HSE06 gives ZnIn2ZrN4 (zinc indium zirconium nitride) (I-4) a density of 6.302 g/cm³, a mean distance to the nearest neighbour of 2.092 Å, a lattice constant a of 4.902 Å, a lattice constant c of 9.699 Å and a mean distance from the In site to its 4 nearest neighbours of 2.156 Å.
LDA gives Al2Cs2As2S (C2/m) (at 8 GPa) a lowest optical phonon at the zone centre (negative if imaginary) of 57.18 cm⁻¹.
Measurements on YZn5 (P6/mmm) find a volume of 17.00 Å³/atom (diffraction). r2SCAN predicts that intermetallic YZn5 (P6/mmm) has a volume of 16.5 Å³/atom.
PBEsol gives Ga3AlP2Sb2 (P3m1) a density of states within about 0.2 eV of the Fermi level of 0.050 states/eV per atom.